1. trigonal VTiS2 in P312, trigonal: r2SCAN meta-GGA calculated bandgap energy 0.00 eV
2. monoclinic Sc2Te2ClBr in Cm, monoclinic: HSE06+D3 calculated bandgap energy 2.46 eV
3. K3FeO4 in I4/mmm: HSE06 hybrid DFT calculated bandgap energy 1.14 eV
4. rhombohedral Cd3BeS2Se2 in R3m, rhombohedral, lattice parameters set to BeZn3S2Se2 values: HSE06 hybrid DFT calculated bandgap energy 2.54 eV
5. tetragonal LiMgP in P4/nmm, tetragonal: r2SCAN meta-GGA calculated bandgap energy 0.26 eV [measured: LiMgP (F-43m): band gap = 2.43 eV (optical)]
6. ZrMnIr in Imma, +0.75% biaxial strain in the (001) plane: PBEsol+DMFT calculated bandgap energy 0.00 eV
7. cubic CoRu7 in Fm-3m, cubic: HSE06 hybrid DFT calculated bandgap energy 0.00 eV
8. orthorhombic MgSe2 in Pnnm, orthorhombic: HSE06 hybrid DFT calculated bandgap energy 2.08 eV
9. tetragonal W2Zr3 in I4/mmm, tetragonal, uniaxial strain ε = +1.6% along [001]: HSE06 hybrid DFT calculated bandgap energy 0.00 eV
10. CO2-I, 4 GPa: HSE06+D3 calculated bandgap energy 8.95 eV
11. In3GaP4 in R-3m, at 1.5 GPa: TASK calculated bandgap energy 0.00 eV [measured: In0.75Ga0.25P (P63mc): band gap = 1.6 eV (nanostructure, 10 K, photoluminescence assigned to band-to-band emission)]
12. Mg2AuInS4 in I-42m, +2% biaxial strain in the (001) plane: r2SCAN+D3(BJ) calculated bandgap energy 1.59 eV
13. monoclinic PtPdB in P2/m, monoclinic, +2.25% equibiaxial strain in (001), other strain components zero: BLYP calculated bandgap energy 0.00 eV
14. monoclinic AlGa6N2Sb5 in Cm, monoclinic: DFT (PBEsol) calculated bandgap energy 0.00 eV
15. trigonal V2W2S5Te3 in P3m1, trigonal, lattice parameters set to W2Mo2S5Te3 values: rev-vdW-DF2 calculated bandgap energy 0.00 eV
16. hexagonal Ni3Co in P-6m2, hexagonal, (0001) plane strained biaxially by +1.5%: r2SCAN meta-GGA calculated bandgap energy 0.00 eV